r²SCAN, harmonic predicts that Ti3NbN4 (Pm-3m) (at: R) has a r2SCAN frequency of the lowest optical mode at Γ (negative values denote imaginary frequencies) of 195 1/cm, a r2SCAN frequency of the highest-lying Γ phonon before the LO-TO correction of 571 1/cm, a minimum r2SCAN phonon frequency at cell-doubling zone-boundary points (negative if imaginary) of 120 1/cm, a frequency of the leading phonon instability in r²SCAN (negative, 0 if no mode is unstable) of 0 1/cm, a highest frequency in the r²SCAN phonon dispersion of 645 1/cm and a mode-averaged phonon frequency ω_avg from the r2SCAN meta-GGA of 363 1/cm.

HSE06 gives anti-litharge CuI a calculated bandgap of 2.85 eV. When CuI (F-43m) is measured, the band gap is 2.95 eV (298 K).

r2SCAN gives Li2Ti3O6 (I41/amd) a modulus of rigidity (G) of 120 GPa and a Young's modulus E of 293 GPa.

r²SCAN+rVV10 gives Tl2HgS2 (P-1) a cell volume per atom of 27.8 Å³ per atom.

LDA gives the (301) Mg5In2Ga surface (I4/mcm) a surface energy of 0.74 J m⁻².

r²SCAN, from the optical spectrum gives Be12SiB6 (Cm) a plasma frequency of the conduction electrons of 4.91 eV.

PBEsol gives Fe4Pd3Pt (P4/mmm) a phonon contribution to the resistivity at T = 300 K along the best-conducting axis of 3.14 μΩ-cm, an average current spin polarisation with electron–phonon scattering alone of 86 %, a magnitude of the average transport spin polarization (electron–phonon scattering only) of 86 % and a maximum spin polarization of the phonon-limited current over all directions of 88 %.

r2SCAN gives Na2Zn2SiS5 (P21) a cell volume per atom of 21.7 Å³ per atom.

HSE06 with spin-orbit coupling where it matters, averaged at 300 K, over all directions gives Pt(SO4)2 (P-3) a HSE06 mean hole effective mass m_h* of 3.91 m0.

r²SCAN+rVV10 gives Rb3TlNd4Te8 (R-3m) a modulus of rigidity (G) of 18 GPa and a Young's modulus E of 46 GPa.

r2SCAN gives Li2O (Pn-3m) a calculated bandgap of 3.30 eV. In the lab, Li2O (Fm-3m) shows a band gap of 8.0 eV (single crystal).

r2SCAN gives the (110) PtSnO4 surface (P-421m) a surface energy of 1.49 J m⁻².

r²SCAN+rVV10 gives Sr3LaGe4O12 (Im-3m) a bulk modulus K of 191 GPa.

r²SCAN+U gives perovskite LaTiO3 (Pnma) a cell volume per atom of 12.6 Å³ per atom. As measured, it has a volume of 12.52 Å³/atom (diffraction).

r2SCAN gives NaBi2TaO6 (Pa-3) a cell volume per atom of 15.8 Å³ per atom.

r2SCAN predicts that BC2N (R3m) has a total magnetic moment per atom of 0.00 μB/atom.

r2SCAN predicts that the (11-22) Ta5Nb2 surface (P6/mmm) has a surface energy of 2.48 J m⁻².

r²SCAN, from the Fermi surface predicts that RbHf2Zr4As3Te6 (C2/m) has a ⟨ħω_p⟩ of 3.03 eV.

G₀W₀@r²SCAN predicts that gamma-FeO(OH) (Cmc21) (start: r²SCAN) has an E_g (G0W0/r2SCAN) of 2.43 eV, a G0W0/r2SCAN lowest spin-allowed direct bandgap of 2.58 eV, a CBM spin splitting (G0W0, r²SCAN starting point) of 0.00 eV and a valence band edge spin splitting (G0W0 on r2SCAN) of 0.00 eV.

strained cells' stresses (r²SCAN) gives Bi2Nb3Te5 (I-43m) (temperature: 600, bands: hse06, carriers: holes, doping: 19) an AMSET input longitudinal modulus of 177 GPa.

r²SCAN+rVV10 predicts that Hf2BTe (P63/mmc) has a modulus of rigidity (G) of 96 GPa and a Young's modulus E of 232 GPa.

r2SCAN gives Re3Ru2OsB9 (P-62m) a ρ of 12.17 g/cm3, a formation energy ΔE_cp relative to the most competing phases of 29 meV atom⁻¹, an E_coh of 6.98 eV atom⁻¹ and an electronic density of states at the Fermi level N(E_F) of 0.30 per eV per atom.

an optimally tuned hybrid with spin-orbit coupling predicts that YCuZn2Te4 (R3m) has a calculated bandgap of 1.08 eV.

r²SCAN+U predicts that the (0001) surface of layered LiCoO2 (R-3m) (no spin) has an IP of 3.17 eV.

r2SCAN predicts that Ti2RuO6 (P42/mnm) has a modulus of rigidity (G) of 103 GPa and a Young's modulus E of 270 GPa.

r²SCAN+rVV10 predicts that InTe3 (Cmcm) has a bulk modulus K of 39 GPa.

r2SCAN predicts that corundum-type In2O3 (R-3c) has a ρ of 7.23 g/cm3, a formation energy ΔE_cp relative to the most competing phases of 21 meV atom⁻¹ and an E_coh of 4.49 eV atom⁻¹. When it is measured, the density is 7.3115 g/cm³ (α, corundum). When In2O3 (cubic, Ia-3) is measured, the cohesive energy is 2152 kJ/mol (atomization energy at 0 K).

r2SCAN gives BeAl31As32 (P-43m) a mean linear thermal expansion coefficient at 300 K within the full quasi-harmonic approximation (r2SCAN) of 4.8 10⁻⁶/K and a fraction of the positive contribution to thermal expansion canceled by modes with negative Grüneisen parameters at 300 K (r2SCAN) of 19 %.

perturbation theory (r²SCAN) gives AuAsTe (C2/c) (temperature: 600, bands: hse06, carriers: electrons, doping: 19) an optical dielectric constant (AMSET input) of 30.1.

PBEsol predicts that Ti7WN8 (Fm-3m) has a bulk modulus K of 314 GPa.

perturbation theory (r²SCAN) gives Cu2AgSnP7 (P21) an optical dielectric constant (AMSET input) of 15.8.

BEEF-vdW gives Na3NdBi (P4/nmm) a cell volume per atom of 40.0 Å³ per atom.